K2PdSe2 (#36) was studied in r²SCAN, where its electron band mass equals 0.66 m_e. In the lab, InGaP2 (alloy, F-43m) shows an electron mass of 0.092 m_e (film, optically detected cyclotron resonance). InGaP2 (#156) (+1.5% biaxial strain in the (0001) plane) was studied in GLLB-SC, where its electron band mass equals 0.18 m_e. Mg4Zn3O7 (R-3m) (at 4 GPa) was studied in PBEsol, where its electron band mass equals 0.32 m_e. Sc3InAlN5 (#160) was studied in r²SCAN, where its electron band mass equals 0.50 m_e. In4AlAs3Sb2 (#44) was studied in HSE06, where its electron band mass equals 0.04 m_e. Within LAK, SnSi3O8 (#71) is found to have an electron band mass of 0.36 m_e. Ga6AlSb3As4 (Imm2) was studied in r²SCAN, where its electron band mass equals 0.04 m_e. NbNO5 (P4/nmm) was studied in MS1, where its electron band mass equals 0.92 m_e. KVCl6 (#216) (-1% uniaxial strain along [111]) was studied in HSE06 (remark: doubtful), where its electron band mass equals 2.23 m_e. Within PBEsol, Ag4InGaB2S8 (#5) is found to have an electron band mass of 0.18 m_e. Within r²SCAN, CdAl4Sb4Se (#160) (+1.2% uniaxial strain along [11-20]) is found to have an electron band mass of 0.15 m_e. AuGaCl4 (#82) was studied in PBEsol, where its electron band mass equals 0.44 m_e.